Calculated properties

cubic GeTe in Fm-3m was studied in LDA, where its E_f equals -0.08 eV per atom. Experimentally, GeTe (R3m) has a formation enthalpy of -33.4 kJ/mol (298 K).
Within RPBE, VMoO₅ in P4/n, no. 85 is found to have an E_f of -2.07 eV per atom.
fluorite CdF2 in Fm-3m was studied in SCAN, where its lattice parameter a equals 5.382 Å. Experimentally, it has a = 5.39 Å (cF12).
C40 VSi₂ was studied in MS2, where its net magnetization equals 0.00 μB per atom.
Within QSGW with the vertex, CaTaO₂N in Pmc2₁, no. 26 (on the r2SCAN structure) is found to have a theoretical smallest direct band-gap energy Eg,dir of 3.36 eV. In experiments on CaTaO2N (Pnma), the optical gap is 2.4 eV (powder, diffuse reflectance onset).
inverse spinel Fe₂TiO₄ in Imma, no. 74 was studied in HSE, where its E_f equals -2.27 eV per atom. As measured, Fe2TiO4 (ulvospinel, Fd-3m) has a formation enthalpy of -1497.4 kJ/mol (298.15 K).
olivine-type Cd2GeO4 in Pnma was studied in RPBE, where its atomic volume equals 14.9 A^3/atom. As measured, it has a volume of 13.54 Å³/atom (diffraction).
Cs2PdSe8 in I41/acd was studied in PBE+D3, where its lattice parameter a equals 14.927 Å and its c lattice constant equals 12.866 Å.